Relaxed structures from a DFT study of vanadium (V, which isn't a vacancy) on Nb's site in Nb2O5 (C2/c)

They can include metastable forms and reference structures, such as a clean host or a free molecule. Learned potentials proposed many of the starting structures, and made any amorphous part.

A periodic cell (Nb47O120V, charge +4), relaxed in r2SCAN with forces of up to 0.33 eV/Å left:
168
Lattice="-12.7944 0 -0.0595 -3.5454 7.3394 -10.813 -3.5454 -7.3394 -10.813" pbc="T T T"
O -17.499 -0.288 -20.912
O -7.174 0.631 -20.265
V -18.299 0.843 -19.887
O -10.189 -0.353 -19.649
O -12.734 0.308 -19.164
O -15.646 -0.26 -18.769
O -11.73 -2.068 -18.251
O -18.195 0.31 -18.266
Nb -9.926 -1.193 -17.571
O -8.14 -0.456 -17.582
Nb -16.234 1.277 -17.58
Nb -12.702 1.259 -17.62
O -14.506 2.032 -17.587
Nb -6.474 -1.422 -17.432
O -17.373 2.785 -16.998
O -17.367 -2.095 -16.94
O -10.956 0.363 -16.932
O -13.505 -0.257 -16.504
O -7.074 2.115 -16.534
O -7.161 -2.849 -16.384
O -16.318 0.284 -16.067
O -9.91 2.733 -16.059
O -9.92 -2.162 -16.026
O -12.461 -2.77 -15.551
O -12.42 2.089 -15.554
O -6.067 -0.383 -15.543
Nb -13.501 -1.202 -14.954
Nb -10.701 -3.676 -14.871
O -15.259 -1.981 -14.894
Nb -17.06 -1.278 -14.905
O -8.849 0.471 -14.886
Nb -10.641 1.195 -14.863
Nb -7.073 1.195 -14.932
O -15.219 2.873 -14.885
Nb -16.962 3.611 -14.885
Nb -13.427 3.635 -14.911
O -8.906 -4.463 -14.844
Nb -7.133 -3.82 -14.749
O -5.275 2.099 -14.253
O -5.282 -2.82 -14.183
O -11.66 -0.36 -14.204
O -11.679 4.552 -14.22
O -14.176 0.315 -13.771
O -7.782 2.743 -13.77
O -14.227 5.172 -13.757
O -14.255 -4.653 -13.688
O -7.818 -2.17 -13.729
O -17.055 -5.179 -13.367
O -17.051 -0.281 -13.38
O -17.023 4.608 -13.369
O -10.676 -2.721 -13.32
O -10.635 2.184 -13.337
O -13.191 -2.036 -12.934
O -6.776 0.372 -12.876
O -6.792 -4.525 -12.8
O -13.155 2.832 -12.846
O -6.775 5.274 -12.827
Nb -14.088 -3.521 -12.285
Nb -11.401 -6.131 -12.192
Nb -4.947 -3.613 -12.169
Nb -7.754 -1.171 -12.206
Nb -11.332 -1.134 -12.184
Nb -14.188 1.295 -12.226
Nb -4.975 1.281 -12.18
O -15.976 1.996 -12.226
Nb -11.359 3.732 -12.166
Nb -7.787 3.701 -12.216
O -9.577 4.445 -12.176
Nb -14.221 6.13 -12.223
O -9.617 -5.342 -12.124
O -15.937 -2.991 -12.137
O -9.574 -0.458 -12.131
Nb -4.965 6.155 -12.148
Nb -7.841 -6.044 -12.049
O -12.595 -4.637 -11.481
O -6.004 -2.081 -11.527
O -12.379 0.373 -11.548
O -5.996 2.832 -11.532
O -12.399 5.287 -11.482
O -14.877 -0.291 -11.075
O -8.523 -2.731 -11.029
O -8.519 2.183 -11.036
O -14.909 4.629 -11.033
O -8.516 7.051 -11.012
O -11.561 -2.239 -10.694
O -11.399 -7.066 -10.63
O -4.937 -4.618 -10.626
O -5.009 0.326 -10.638
O -11.36 2.742 -10.636
O -4.949 5.188 -10.604
O -13.886 2.081 -10.165
O -7.438 -5.257 -10.114
O -14.04 -2.943 -10.122
O -7.513 -0.345 -10.149
O -7.473 4.535 -10.14
O -15.518 -4.007 -9.704
Nb -5.587 -6.164 -9.478
O -10.301 -4.444 -9.481
Nb -12.079 -3.781 -9.496
Nb -8.493 -3.677 -9.487
O -3.951 -1.853 -9.495
Nb -5.753 -1.205 -9.458
Nb -14.982 -1.139 -9.473
O -10.308 0.459 -9.495
Nb -12.084 1.189 -9.493
Nb -8.526 1.217 -9.493
O -3.888 2.902 -9.456
Nb -14.904 3.627 -9.505
Nb -5.675 3.622 -9.466
Nb -12.014 6.029 -9.472
Nb -8.445 6.059 -9.465
O -10.258 5.341 -9.433
O -13.205 -5.343 -8.86
O -6.713 -2.802 -8.825
O -13.108 -0.39 -8.846
O -6.718 2.093 -8.814
O -13.096 4.54 -8.828
O -15.453 -4.604 -8.565
O -9.234 -2.171 -8.327
O -2.845 0.337 -8.296
O -9.244 2.742 -8.321
O -2.83 5.162 -8.278
O -5.632 -5.177 -7.962
O -12.13 -2.778 -7.982
O -5.702 -0.262 -7.902
O -12.087 2.161 -7.947
O -5.672 4.607 -7.925
O -14.645 -2.113 -7.511
O -8.148 -4.519 -7.443
O -8.216 0.372 -7.436
O -14.605 2.815 -7.445
O -4.554 -2.962 -6.869
Nb -6.404 -3.631 -6.775
Nb -12.793 -1.181 -6.823
Nb -9.217 -1.172 -6.794
O -11.02 -0.48 -6.796
Nb -6.414 1.283 -6.756
Nb -12.773 3.701 -6.784
Nb -9.221 3.719 -6.784
O -11.011 4.455 -6.777
Nb -2.833 1.302 -6.714
O -4.617 1.994 -6.744
Nb -2.794 -3.466 -6.442
O -7.396 -2.078 -6.115
O -13.824 0.337 -6.147
O -7.438 2.825 -6.104
O -9.922 -2.726 -5.63
O -3.552 -0.282 -5.587
O -9.953 2.192 -5.605
O -12.835 -2.213 -5.3
O -6.403 0.298 -5.218
O -12.794 2.714 -5.249
O -2.559 -2.786 -4.68
O -8.914 -0.356 -4.747
O -2.533 2.059 -4.686
O -5.321 -1.975 -4.053
Nb -7.099 -1.256 -4.08
O -11.712 0.43 -4.094
Nb -13.472 1.174 -4.091
Nb -9.928 1.177 -4.092
Nb -3.596 -1.094 -3.954
O -1.732 -0.365 -3.385
O -8.169 2.113 -3.383
O -4.289 0.36 -2.864
O -7.11 -0.266 -2.523
O -9.639 0.342 -2.038
O -12.435 -0.434 -1.389
O -2.427 0.369 -0.676

A periodic cell (Nb19O50V, charge +4), relaxed in r2SCAN with forces of up to 0.76 eV/Å left:
70
Lattice="6.3972 -7.3394 0.0298 -7.8231 -2.4465 5.3619 -4.9713 -7.3394 -5.4214" pbc="T T T"
Nb -0.902 -13.394 -4.113
Nb -3.598 -10.922 -4.131
O -5.426 -6.944 -3.998
O -1.753 -15.02 -3.403
O -1.747 -10.071 -3.444
V -3.994 -6.328 -3.414
O 2.126 -12.02 -2.925
O -4.281 -9.444 -2.93
O -0.753 -12.453 -2.563
O -7.1 -10.049 -2.554
O -0.803 -7.629 -2.536
O -3.24 -11.76 -2.131
O 3.179 -9.483 -2.021
O -3.393 -6.984 -1.927
Nb -4.148 -13.235 -1.455
Nb -1.345 -10.808 -1.487
O 0.428 -10.193 -1.383
Nb -7.835 -8.489 -1.448
Nb 2.144 -6.095 -1.429
O 0.345 -5.348 -1.377
O -6.021 -12.789 -1.331
O -6.055 -7.805 -1.318
Nb -1.364 -6.147 -1.31
Nb 2.193 -10.989 -1.229
Nb -4.382 -8.769 -1.227
O -2.482 -14.262 -0.773
O -2.435 -4.577 -0.753
O -8.9 -11.819 -0.717
O -2.45 -9.39 -0.735
O 3.919 -6.984 -0.716
O -4.966 -5.217 -0.265
O -5.034 -10.264 -0.241
O 1.41 -7.574 -0.188
O 1.41 -2.544 -0.198
O -7.792 -14.419 0.127
O -1.435 -11.859 0.08
O -7.925 -9.491 0.122
O -1.398 -7.067 0.235
O -1.416 -2.179 0.161
O -4.011 -12.734 0.623
O -3.95 -2.809 0.61
O -10.351 -8.265 0.732
O -3.955 -7.772 0.659
O 2.408 -5.182 0.659
O -10.515 -9.724 0.815
Nb -8.398 -5.981 1.16
Nb -8.415 -11.035 1.251
O -0.352 -9.354 1.323
Nb 1.394 -8.553 1.342
O -6.73 -6.902 1.281
Nb -4.929 -6.208 1.294
O -0.35 -4.421 1.338
Nb -2.134 -3.703 1.336
O -6.744 -11.849 1.368
Nb -4.919 -11.171 1.419
Nb -2.13 -8.625 1.367
O -9.45 -7.754 1.792
O -3.191 -10.191 1.95
O -3.181 -5.242 1.982
O -5.751 -4.594 2.337
O -5.731 -9.554 2.421
O 0.691 -7.084 2.572
O -8.552 -5.172 2.782
O -2.169 -7.625 2.88
O -4.678 -6.963 3.338
O -4.663 -2.074 3.334
Nb -5.688 -3.637 3.845
Nb -2.818 -10.959 4.037
O -1.068 -10.199 3.998
Nb -2.859 -6.065 4.026

A periodic cell (Nb47O120V, charge +4), relaxed in r2SCAN with forces of up to 0.19 eV/Å left:
168
Lattice="-12.7944 0 -0.0595 -3.5454 7.3394 -10.813 -3.5454 -7.3394 -10.813" pbc="T T T"
O -17.569 0.054 -20.789
O -7.505 0.357 -20.164
V -18.873 1.002 -19.655
O -10.244 -0.353 -19.63
O -12.766 0.316 -19.185
O -15.7 -0.272 -18.771
O -11.728 -2.063 -18.25
O -18.281 0.357 -18.171
Nb -12.727 1.293 -17.656
Nb -9.926 -1.169 -17.568
Nb -16.253 1.214 -17.554
O -14.539 2.017 -17.631
O -8.139 -0.468 -17.511
Nb -6.468 -1.446 -17.387
O -10.959 0.395 -16.955
O -17.341 2.762 -17.044
O -17.355 -2.09 -16.927
O -13.502 -0.24 -16.529
O -7.069 2.149 -16.464
O -7.166 -2.883 -16.375
O -9.911 2.789 -16.07
O -9.914 -2.16 -16.036
O -16.29 0.285 -16.018
O -12.449 -2.754 -15.557
O -12.44 2.116 -15.595
O -6.052 -0.401 -15.502
Nb -13.492 -1.193 -14.986
Nb -13.45 3.642 -14.953
Nb -10.672 -3.666 -14.88
O -15.241 -1.98 -14.886
Nb -17.053 -1.296 -14.872
O -8.857 0.493 -14.892
Nb -7.058 1.191 -14.908
Nb -10.612 1.27 -14.926
O -15.241 2.907 -14.946
Nb -17.011 3.626 -14.944
O -8.889 -4.461 -14.819
Nb -7.099 -3.848 -14.741
O -11.642 -0.312 -14.265
O -5.258 -2.846 -14.175
O -5.263 2.093 -14.243
O -11.702 4.592 -14.244
O -14.165 0.353 -13.807
O -7.788 2.736 -13.753
O -14.265 5.21 -13.821
O -14.206 -4.631 -13.658
O -7.764 -2.165 -13.732
O -17.043 -5.188 -13.388
O -10.652 -2.664 -13.352
O -17.03 -0.29 -13.358
O -10.661 2.223 -13.371
O -17.035 4.625 -13.424
O -13.154 -1.96 -12.949
O -6.739 0.379 -12.856
O -13.181 2.882 -12.879
O -6.77 5.261 -12.87
O -6.773 -4.556 -12.798
Nb -14.04 -3.436 -12.279
Nb -11.245 -0.985 -12.324
Nb -14.186 1.315 -12.256
Nb -14.229 6.152 -12.303
Nb -11.359 -6.075 -12.21
Nb -7.819 -6.135 -12.184
O -9.591 -5.354 -12.159
Nb -4.902 -3.653 -12.152
Nb -7.694 -1.182 -12.205
O -9.496 -0.364 -12.203
Nb -4.955 1.301 -12.175
O -15.966 2.034 -12.243
Nb -7.795 3.715 -12.218
Nb -11.378 3.769 -12.202
O -9.585 4.462 -12.203
Nb -4.971 6.161 -12.183
O -15.918 -2.986 -12.143
O -12.405 -4.469 -11.589
O -12.353 0.439 -11.598
O -5.957 -2.107 -11.521
O -5.986 2.828 -11.532
O -12.422 5.345 -11.483
O -14.873 -0.271 -11.105
O -8.515 -2.686 -11.049
O -8.505 2.198 -11.035
O -14.883 4.781 -10.978
O -8.524 7.044 -11.022
O -11.351 -2.031 -10.73
O -11.366 2.785 -10.673
O -4.956 5.18 -10.653
O -11.439 -7.045 -10.642
O -4.863 -4.683 -10.627
O -4.946 0.312 -10.636
O -13.925 -2.873 -10.228
O -7.46 -0.341 -10.15
O -13.881 2.133 -10.199
O -7.467 4.543 -10.153
O -13.859 -5.837 -10.072
O -7.496 -5.225 -10.134
Nb -11.963 -3.488 -9.665
Nb -14.911 -1.233 -9.561
Nb -5.822 -6.06 -9.495
O -10.277 -4.394 -9.538
Nb -8.517 -3.597 -9.479
O -3.883 -1.969 -9.497
Nb -5.662 -1.205 -9.471
O -10.291 0.5 -9.523
Nb -12.076 1.211 -9.523
Nb -8.493 1.208 -9.506
O -3.865 2.941 -9.48
Nb -5.661 3.64 -9.471
Nb -14.881 3.665 -9.51
Nb -11.952 6.043 -9.495
Nb -8.428 6.07 -9.469
O -10.248 5.314 -9.413
O -12.996 -5.313 -9.032
O -13.092 -0.358 -8.894
O -13.085 4.588 -8.853
O -6.686 -2.781 -8.836
O -6.691 2.105 -8.82
O -2.829 -4.693 -8.364
O -9.232 -2.108 -8.343
O -2.816 0.288 -8.331
O -9.214 2.74 -8.325
O -2.815 5.186 -8.252
O -12.096 -2.737 -8.014
O -12.073 2.192 -7.984
O -5.693 -5.168 -7.931
O -5.662 -0.264 -7.918
O -5.663 4.641 -7.943
O -8.175 -4.477 -7.459
O -14.6 -2.106 -7.528
O -14.587 2.826 -7.492
O -8.189 0.394 -7.446
O -4.564 -2.918 -6.851
Nb -6.407 -3.562 -6.794
Nb -12.789 -1.169 -6.84
Nb -9.228 -1.116 -6.783
O -11.015 -0.429 -6.829
Nb -6.388 1.297 -6.772
Nb -2.812 1.276 -6.792
O -4.595 1.997 -6.78
Nb -12.762 3.711 -6.801
Nb -9.205 3.721 -6.794
O -11.001 4.458 -6.78
Nb -2.796 -3.572 -6.703
O -13.814 0.356 -6.178
O -7.403 -2.04 -6.131
O -7.416 2.836 -6.102
O -9.922 -2.693 -5.66
O -3.538 -0.284 -5.631
O -9.946 2.215 -5.602
O -12.801 -2.179 -5.322
O -12.788 2.713 -5.276
O -6.387 0.314 -5.232
O -2.519 -2.83 -4.806
O -8.91 -0.319 -4.755
O -2.52 2.051 -4.712
O -5.323 -1.973 -4.1
Nb -7.098 -1.223 -4.087
Nb -3.534 -1.241 -4.088
O -11.704 0.448 -4.109
Nb -13.48 1.168 -4.117
Nb -9.935 1.221 -4.077
O -1.742 -0.368 -3.429
O -8.135 2.118 -3.393
O -4.282 0.292 -2.944
O -7.102 -0.255 -2.526
O -9.639 0.375 -2.024
O -12.447 -0.407 -1.412
O -2.469 0.355 -0.712

A periodic cell (Nb19O50V, charge +4), relaxed in r2SCAN with forces of up to 0.83 eV/Å left:
70
Lattice="6.3972 -7.3394 0.0298 -7.8231 -2.4465 5.3619 -4.9713 -7.3394 -5.4214" pbc="T T T"
Nb -3.503 -10.943 -4.092
O -5.068 -6.731 -4.099
Nb -0.583 -13.51 -4.028
V -3.423 -6.393 -3.617
O -1.671 -15.023 -3.432
O -1.709 -10.109 -3.379
O 2.249 -12.024 -2.924
O -4.239 -9.496 -2.906
O -7.075 -10.114 -2.551
O -0.645 -12.5 -2.526
O -0.694 -7.565 -2.528
O -3.138 -11.83 -2.13
O 3.155 -9.394 -2.027
O -3.242 -7.037 -2.028
Nb -3.963 -13.416 -1.63
Nb -7.751 -8.609 -1.465
Nb 2.222 -11.043 -1.4
O -6.013 -7.792 -1.391
Nb -1.339 -10.93 -1.343
O 0.431 -10.28 -1.297
Nb -1.299 -6.083 -1.345
Nb -4.309 -8.719 -1.243
O 0.42 -5.258 -1.223
Nb 2.165 -6.057 -1.126
O -5.848 -12.837 -1.028
O -2.573 -14.408 -0.722
O -8.823 -11.825 -0.721
O -2.413 -9.422 -0.698
O 4.013 -6.983 -0.663
O -2.41 -4.564 -0.723
O -4.954 -5.215 -0.257
O -4.993 -10.178 -0.213
O 1.467 -7.659 -0.244
O 1.47 -2.655 -0.214
O -7.792 -14.38 0.144
O -1.601 -12.035 0.124
O -7.818 -9.492 0.127
O -5.266 -13.583 0.162
O -1.394 -7.063 0.179
O -1.355 -2.208 0.16
O -4.192 -12.678 0.647
O -3.878 -2.851 0.626
O -10.407 -9.974 0.685
O -3.919 -7.721 0.674
O 2.542 -5.218 0.712
Nb -8.515 -11.026 1.289
O -0.32 -9.361 1.304
Nb 1.482 -8.717 1.293
O -6.734 -6.906 1.334
Nb -8.493 -6.25 1.294
Nb -4.932 -6.151 1.29
Nb -2.062 -3.763 1.295
O -6.76 -11.731 1.426
Nb -2.086 -8.583 1.357
O -0.284 -4.462 1.459
Nb -5.078 -10.791 1.583
O -9.621 -7.755 1.926
O -3.16 -10.139 1.984
O -3.119 -5.265 1.978
O 0.721 -7.061 2.338
O -5.661 -4.598 2.448
O -5.744 -9.297 2.478
O -8.582 -5.194 2.775
O -2.047 -7.563 2.879
O -4.642 -2.049 3.293
O -4.631 -6.953 3.407
Nb -2.797 -10.985 4.026
O -1.047 -10.214 4
Nb -2.978 -6.127 4.017
Nb -5.666 -3.594 3.958

A periodic cell (Nb47O120V, charge +4), relaxed in r2SCAN:
168
Lattice="-12.7944 0 -0.0595 -3.5454 7.3394 -10.813 -3.5454 -7.3394 -10.813" pbc="T T T"
O -17.537 -0.178 -20.902
O -7.222 0.605 -20.277
V -18.381 0.954 -19.857
O -10.202 -0.381 -19.637
O -12.729 0.3 -19.158
O -15.651 -0.254 -18.766
O -18.185 0.308 -18.267
O -11.74 -2.082 -18.244
Nb -9.934 -1.204 -17.564
O -8.151 -0.458 -17.574
Nb -16.227 1.286 -17.58
Nb -12.694 1.271 -17.617
O -14.502 2.036 -17.597
Nb -6.452 -1.36 -17.453
O -17.349 2.782 -16.985
O -17.372 -2.097 -16.931
O -10.966 0.347 -16.92
O -13.523 -0.27 -16.52
O -7.169 -2.821 -16.394
O -7.077 2.155 -16.437
O -16.314 0.273 -16.069
O -9.918 -2.176 -16.02
O -9.918 2.716 -16.043
O -12.462 -2.787 -15.557
O -6.069 -0.385 -15.521
O -12.45 2.079 -15.544
Nb -13.49 -1.196 -14.967
Nb -10.692 -3.691 -14.879
Nb -17.054 -1.26 -14.895
O -8.864 0.456 -14.857
Nb -10.639 1.205 -14.857
Nb -7.08 1.194 -14.895
O -15.269 2.888 -14.921
Nb -17.052 3.616 -14.921
Nb -13.485 3.609 -14.906
O -8.895 -4.464 -14.824
Nb -7.152 -3.737 -14.776
O -15.255 -1.984 -14.819
O -5.256 -2.822 -14.171
O -11.669 -0.369 -14.208
O -5.283 2.074 -14.207
O -11.682 4.527 -14.227
O -14.293 -4.624 -13.883
O -14.181 0.32 -13.778
O -7.791 -2.179 -13.69
O -7.806 2.723 -13.721
O -14.223 5.17 -13.731
O -16.978 -5.153 -13.365
O -17.049 -0.29 -13.354
O -17.044 4.607 -13.389
O -10.68 -2.73 -13.329
O -10.654 2.174 -13.319
O -13.166 -2.035 -12.953
O -6.789 -4.559 -12.781
O -6.774 0.358 -12.82
O -13.177 2.831 -12.844
O -6.777 5.247 -12.833
Nb -13.929 -3.644 -12.444
Nb -11.333 -6.204 -12.256
O -9.601 -5.373 -12.153
Nb -5.116 -3.732 -12.186
Nb -11.344 -1.136 -12.185
Nb -14.203 1.274 -12.22
O -15.98 2.002 -12.212
Nb -11.395 3.734 -12.171
Nb -7.811 3.702 -12.187
O -9.599 4.435 -12.176
Nb -4.974 6.123 -12.154
Nb -14.235 6.16 -12.216
Nb -7.842 -6.205 -12.109
Nb -7.758 -1.159 -12.149
O -9.571 -0.475 -12.115
Nb -4.971 1.281 -12.149
O -15.81 -3.064 -11.842
O -12.544 -4.634 -11.533
O -5.962 -2.104 -11.509
O -12.38 0.372 -11.546
O -5.998 2.813 -11.501
O -12.422 5.3 -11.488
O -14.902 -0.257 -11.05
O -8.489 -2.759 -11.024
O -8.515 2.161 -11.015
O -14.923 4.67 -11.005
O -8.543 7.003 -11.003
O -15.224 -3.783 -10.658
O -11.597 -2.251 -10.707
O -11.403 -7.058 -10.647
O -4.947 -4.63 -10.624
O -4.964 0.283 -10.616
O -11.372 2.748 -10.635
O -4.965 5.18 -10.599
O -14.175 -2.891 -10.198
O -13.888 2.099 -10.159
O -7.424 -5.29 -10.103
O -7.486 -0.377 -10.135
O -7.494 4.521 -10.119
O -10.285 -4.475 -9.464
Nb -12.037 -3.81 -9.495
Nb -8.457 -3.729 -9.49
O -10.305 0.452 -9.49
Nb -12.072 1.2 -9.496
Nb -8.512 1.188 -9.478
O -3.896 2.912 -9.456
Nb -14.906 3.629 -9.506
Nb -5.684 3.613 -9.453
Nb -12.069 6.07 -9.482
Nb -5.623 -6.195 -9.45
O -3.899 -1.958 -9.412
Nb -5.687 -1.251 -9.448
Nb -15.041 -0.97 -9.371
O -10.306 5.353 -9.431
Nb -8.495 6.029 -9.426
O -13.184 -5.305 -8.864
O -13.122 -0.374 -8.864
O -6.697 -2.826 -8.816
O -6.713 2.073 -8.802
O -13.115 4.563 -8.823
O -2.746 -4.685 -8.318
O -9.233 -2.203 -8.348
O -2.931 0.451 -8.278
O -9.236 2.73 -8.327
O -2.848 5.157 -8.256
O -12.139 -2.763 -8.019
O -12.095 2.168 -7.951
O -5.649 -5.205 -7.935
O -5.681 -0.283 -7.904
O -5.683 4.599 -7.912
O -14.63 -2.054 -7.504
O -8.155 -4.528 -7.442
O -8.21 0.342 -7.434
O -14.614 2.836 -7.431
Nb -2.788 -3.658 -6.809
Nb -6.359 -3.637 -6.766
O -4.581 -2.935 -6.795
Nb -12.82 -1.182 -6.81
Nb -9.239 -1.223 -6.815
O -11.018 -0.495 -6.822
Nb -6.436 1.243 -6.752
Nb -12.78 3.708 -6.778
Nb -9.23 3.691 -6.778
O -11.005 4.443 -6.759
O -4.639 2.018 -6.708
Nb -2.863 1.379 -6.614
O -7.398 -2.097 -6.112
O -13.827 0.36 -6.139
O -7.429 2.806 -6.099
O -9.93 2.13 -5.655
O -9.93 -2.738 -5.624
O -3.548 -0.271 -5.589
O -12.798 -2.196 -5.298
O -12.799 2.709 -5.253
O -6.407 0.274 -5.21
O -8.902 -0.404 -4.766
O -2.508 -2.821 -4.745
O -2.529 2.087 -4.658
O -5.306 -2.016 -4.07
Nb -7.078 -1.339 -4.119
Nb -3.5 -1.286 -4.076
O -11.713 0.405 -4.119
Nb -9.911 1.101 -4.147
Nb -13.466 1.159 -4.087
O -1.741 -0.352 -3.396
O -8.186 2.1 -3.401
O -4.265 0.262 -2.881
O -7.113 -0.325 -2.541
O -9.666 0.369 -2.07
O -12.461 -0.429 -1.411
O -2.436 0.351 -0.678

A periodic cell (Nb47O120V, charge +3, atomic moments summing to 0.9 μB), relaxed in r2SCAN with forces of up to 0.19 eV/Å left:
168
Lattice="-12.7944 0 -0.0595 -3.5454 7.3394 -10.813 -3.5454 -7.3394 -10.813" pbc="T T T"
O -17.478 -0.288 -21.011
O -7.264 0.566 -20.322
O -10.223 -0.362 -19.65
O -12.759 0.298 -19.15
O -15.777 -0.236 -18.812
O -6.32 1.563 -18.684
O -11.739 -2.076 -18.251
O -18.345 0.536 -18.213
Nb -9.945 -1.201 -17.581
O -8.165 -0.447 -17.59
Nb -12.717 1.238 -17.601
Nb -16.253 1.306 -17.638
O -14.518 2.031 -17.597
Nb -6.495 -1.398 -17.45
O -17.379 -2.055 -16.993
O -17.385 2.799 -16.963
O -10.962 0.358 -16.928
O -13.503 -0.268 -16.467
O -7.178 -2.832 -16.413
O -7.119 2.169 -16.361
O -16.36 0.291 -16.135
O -9.914 2.717 -16.06
O -9.925 -2.168 -16.039
O -12.459 -2.794 -15.556
O -12.426 2.08 -15.552
O -6.087 -0.397 -15.528
O -8.885 -4.455 -14.85
Nb -10.684 -3.695 -14.882
O -15.267 -1.974 -14.928
Nb -17.064 -1.262 -14.924
Nb -13.492 -1.242 -14.923
O -8.866 0.436 -14.857
Nb -10.642 1.186 -14.864
O -15.212 2.855 -14.869
Nb -16.949 3.587 -14.866
Nb -13.416 3.629 -14.905
Nb -7.109 -3.803 -14.778
Nb -7.086 1.151 -14.841
O -5.281 -2.809 -14.219
O -11.669 -0.358 -14.221
O -5.272 2.095 -14.211
O -11.678 4.542 -14.219
O -14.188 0.289 -13.75
O -14.223 5.168 -13.777
O -14.205 -4.632 -13.736
O -7.801 -2.172 -13.718
O -7.805 2.719 -13.705
O -17.05 -5.17 -13.379
O -17.047 -0.264 -13.401
O -17.027 4.604 -13.361
O -10.664 -2.723 -13.342
O -10.637 2.176 -13.335
O -13.175 -2.073 -12.887
O -6.781 -4.522 -12.816
O -6.768 0.362 -12.826
O -13.157 2.817 -12.841
O -6.784 5.273 -12.823
Nb -11.384 -6.099 -12.199
Nb -14.148 -3.585 -12.241
Nb -4.937 -3.611 -12.163
O -15.954 -2.908 -12.214
Nb -11.344 -1.154 -12.191
Nb -7.775 -1.193 -12.179
O -9.572 -0.457 -12.155
Nb -14.193 1.27 -12.211
O -15.976 2.001 -12.21
Nb -11.367 3.704 -12.161
Nb -7.799 3.706 -12.179
O -9.584 4.438 -12.158
Nb -14.22 6.139 -12.248
Nb -4.978 6.144 -12.151
Nb -7.822 -6.022 -12.053
O -9.591 -5.333 -12.134
Nb -4.963 1.27 -12.149
O -12.42 -4.552 -11.55
O -5.994 -2.089 -11.521
O -12.387 0.363 -11.53
O -5.991 2.815 -11.503
O -12.4 5.278 -11.495
O -14.913 -0.276 -11.055
O -14.921 -5.207 -11.005
O -8.521 -2.743 -11.022
O -8.514 2.164 -11.016
O -14.905 4.631 -11.048
O -8.516 7.049 -11.019
O -11.396 -2.181 -10.661
O -11.391 -7.059 -10.646
O -4.943 -4.607 -10.63
O -4.964 0.279 -10.622
O -11.361 2.729 -10.629
O -4.963 5.184 -10.602
O -13.912 -2.832 -10.189
O -13.885 2.084 -10.159
O -7.453 -5.26 -10.119
O -7.486 -0.372 -10.134
O -7.486 4.525 -10.126
V -14.733 -6.177 -9.696
Nb -5.607 -6.167 -9.485
O -10.314 -4.441 -9.484
Nb -12.093 -3.701 -9.53
Nb -8.523 -3.692 -9.472
O -3.908 -2.014 -9.499
Nb -14.932 -1.278 -9.534
Nb -5.69 -1.262 -9.457
O -10.303 0.456 -9.474
Nb -12.091 1.162 -9.48
Nb -8.509 1.176 -9.488
Nb -14.898 3.63 -9.519
Nb -5.674 3.61 -9.459
Nb -12.047 6.038 -9.514
Nb -8.456 6.069 -9.473
O -3.889 2.903 -9.449
O -10.289 5.372 -9.42
O -13.269 -5.253 -8.893
O -6.71 -2.817 -8.825
O -13.11 -0.395 -8.824
O -6.707 2.074 -8.81
O -13.1 4.532 -8.849
O -9.23 -2.175 -8.322
O -2.834 0.248 -8.288
O -9.225 2.726 -8.324
O -2.819 5.187 -8.289
O -5.644 -5.194 -7.962
O -12.104 -2.771 -7.965
O -5.678 -0.294 -7.915
O -12.091 2.159 -7.949
O -5.673 4.602 -7.923
O -14.637 -2.185 -7.506
O -14.609 2.806 -7.467
O -8.156 -4.539 -7.441
O -8.203 0.355 -7.434
O -4.544 -3.013 -6.89
Nb -6.406 -3.646 -6.779
Nb -12.79 -1.198 -6.812
Nb -9.21 -1.181 -6.783
O -11.02 -0.493 -6.776
Nb -6.395 1.268 -6.767
Nb -2.817 1.251 -6.768
O -4.608 1.968 -6.758
Nb -12.79 3.707 -6.804
Nb -9.222 3.703 -6.791
O -11.014 4.435 -6.793
Nb -2.792 -3.48 -6.373
O -7.394 -2.094 -6.126
O -13.824 0.329 -6.146
O -7.42 2.812 -6.115
O -9.916 -2.743 -5.632
O -3.551 -0.289 -5.581
O -9.942 2.171 -5.627
O -12.838 -2.22 -5.281
O -12.814 2.729 -5.263
O -6.387 0.279 -5.227
O -2.567 -2.771 -4.654
O -8.905 -0.37 -4.748
O -2.531 2.062 -4.692
O -5.321 -1.994 -4.064
Nb -7.103 -1.252 -4.075
O -11.716 0.442 -4.106
Nb -13.49 1.179 -4.097
Nb -9.934 1.18 -4.096
Nb -3.624 -1.079 -3.94
O -1.739 -0.358 -3.379
O -8.133 2.085 -3.415
O -4.308 0.372 -2.869
O -7.083 -0.275 -2.529
O -9.62 0.343 -2.057
O -12.443 -0.452 -1.415
O -2.436 0.367 -0.687
